First-principles data

TiNbC2 (space group P4/mmm), at 1.5 GPa by PBE => lattice parameter a 3.119 angstrom, cell length c 4.401 angstrom, mass per unit volume 6.393 g/cm^3, mean NN distance 2.201 angstrom, shortest Nb–neighbor distance in the first coordination shell 2.201 angstrom, maximum first-shell Nb–neighbour separation r_max 2.205 angstrom
GaSnSbS4, nanosheet by HSEsol => calculated bandgap energy 0.85 eV
trigonal SnHfS4 (space group P-3m1), at the lattice parameters of SnPtS4 by PBE+D3(BJ) => average electron effective mass 0.44 m₀
rhombohedral Ag2TaNbO6 (space group R-3) by optB88-vdW => mh* (harmonic average over directions) 1.839 m₀
Pb4C3Ge (space group Amm2), -3% biaxial strain in the (010) plane by r²SCAN => calculated bandgap energy 0.00 eV
orthorhombic WMoO6 (space group Amm2) by GW (G0W0@PBE) => calculated lowest direct bandgap 2.919 eV
tetragonal Sr2ZrHfO6 (space group P4mm) by SevenNet-0 (machine-learned potential) => shear modulus (VRH average) 70.49 GPa, E_VRH 182.6 GPa, elastic stiffness constant C11 307.6 GPa, elastic stiffness constant C12 85.10 GPa, elastic stiffness constant C13 85.45 GPa, elastic stiffness constant C33 225.1 GPa
monoclinic Ni8GeSi7 (space group Cm) by PBE => mean density of states in a window of roughly ±0.4 eV centred on EF 0.277 states/eV per atom
tetragonal Mn2ReCSn (space group P4/mmm), +1% (001) biaxial strain, out-of-plane dimension fixed by PBEsol => mean NN distance 2.147 angstrom, shortest Mn–neighbor distance in the first coordination shell 1.969 angstrom, maximum first-shell Mn–neighbour separation r_max 1.969 angstrom
tetragonal InGa2P3 (space group I-4m2), uniaxial strain ε = -3.6% along [100] by r2SCAN+D3(BJ) => low-frequency dielectric constant 11.7
rhombohedral In2AlN3 (space group R3) by PBE => lowest optical-branch frequency at the BZ center (negative for an imaginary mode) 95.46 cm⁻¹
hexagonal MnTe (space group P63/mmc), P = 6 GPa by MACE-MPA-0 (machine-learned potential) (remark: doubtful: it relaxed to a cell whose proportions differ from the given one's by over 8%) => volume per atom 19.1 Å³ per atom [lab value: MnTe (P63/mmc) at ambient pressure: volume 24.89 Å³/atom (diffraction)]
ScAl7N8 (space group Cm) by r²SCAN (remark: doubtful: it includes the strain energy of another functional's geometry) => heat of formation -1.68 eV/atom
alpha-B6O by r²SCAN (remark: doubtful) => mh* (harmonic average over directions) 0.509 m₀
orthorhombic NaFeVO4 (space group Cmcm) by PBE+U => lattice parameter a 5.773 angstrom, lattice constant b 8.905 angstrom, cell length c 6.980 angstrom
hexagonal In2SeS (space group P-6m2), (0001) biaxial strain, ε = +2% by PBE0@PBE => calculated bandgap energy 1.53 eV
trigonal BaCd2P2 (space group P-3m1), (0001) biaxial strain, ε = +1.6% by PBE (remark: doubtful) => ⟨ε∞⟩ 13.38, static refractive index n(0) averaged over directions 3.659
triclinic In4PAsSb2 (space group P1) by PET-OMat-S (machine-learned potential) => lowest optical-branch frequency at the BZ center (negative for an imaginary mode) 32.23 cm⁻¹
orthorhombic TaTiSi2 (space group Cmmm), (010) biaxial strain, ε = +0.8% by LDA => maximum first-shell Si–neighbour separation r_max 2.934 angstrom, strain perpendicular to the (010) plane -0.668 %
rock-salt AgBr (space group Fm-3m), at 3 GPa by r²SCAN => melting point 728.6 K [lab value: AgBr (face centered cubic, Fm-3m) at ambient pressure: melting point 432 °C]
tetragonal YSc2InN4 (space group I-4m2), (001) biaxial strain, ε = +0.75% by PBEsol => lattice parameter a 4.663 angstrom, cell length c 9.196 angstrom, mass per unit volume 5.808 g/cm^3, mean NN distance 2.239 angstrom, shortest N–neighbor distance in the first coordination shell 2.195 angstrom, maximum first-shell N–neighbour separation r_max 2.403 angstrom
beta-GaN by PBE => calculated bandgap energy 1.80 eV [lab value: band gap 3.23 eV (zincblende, 298 K)]
monoclinic Co3PdGe4 (space group Pm) by PBEsol => mass per unit volume 8.839 g/cm^3, mean NN distance 2.346 angstrom, lattice parameter a 5.376 angstrom, lattice constant b 3.295 angstrom, cell length c 6.085 angstrom, cell angle beta (conventional cell) 90.52 °
monoclinic Au7Zn (space group P2/m) by MACE-MPA-0 (machine-learned potential) => heat of formation -0.05 eV/atom